First-principles data

rhombohedral ordered MgZr₀.₅Ti₀.₅S₃ (space group R3, rhombohedral), uniaxial strain ∥ [112̄0]: -3% by GGA-PBE (remark: without LO-TO splitting) => maximum zone-center phonon frequency (no LO-TO splitting) 352 cm-1
tetragonal Au₂WS₄ (space group P4̄2m, tetragonal), uniaxial strain ∥ [110]: +3% by PBE+D3(BJ) (remark: without LO-TO splitting) => maximum zone-center phonon frequency (no LO-TO splitting) 424 cm-1
tetragonal Bi₂O₂Se (space group I4/mmm, tetragonal), +1.5% [001] uniaxial strain, lateral dimensions fixed by GGA-PBE (remark: without LO-TO splitting) => maximum zone-center phonon frequency (no LO-TO splitting) 414 cm-1
rocksalt InSb, uniaxial strain ∥ [111]: +1% by GGA-PBEsol (remark: without LO-TO splitting) => maximum zone-center phonon frequency (no LO-TO splitting) 111 cm-1 [observed: unstrained InSb (zinc blende, F-43m): highest zone-centre phonon 180 cm⁻¹ (Raman spectroscopy)]
HfTiO4 (space group I-4m2), +2.4% biaxial strain in the (001) plane by GGA-PBEsol (remark: without LO-TO splitting) => maximum zone-center phonon frequency (no LO-TO splitting) 625 cm-1
1T-PtS2 (space group P-3m1), -1.2% biaxial strain in the (0001) plane by GFN1-xTB (tight binding) (remark: without LO-TO splitting) => maximum zone-center phonon frequency (no LO-TO splitting) 243 cm-1 [observed: PtS2 (P-3m1): highest zone-centre phonon 343 cm⁻¹ (film, Raman)]
rhombohedral NiCO₃ (space group R3̄c, rhombohedral) by MACE-MPA-0 (machine-learned potential) (remark: without LO-TO splitting) => maximum zone-center phonon frequency (no LO-TO splitting) 1341 cm-1
tetragonal ordered Sn₀.₂₅Si₀.₇₅O₂ (space group P4̄m2, tetragonal) by SevenNet-0 (machine-learned potential) (remark: without LO-TO splitting) => maximum zone-center phonon frequency (no LO-TO splitting) 1171 cm-1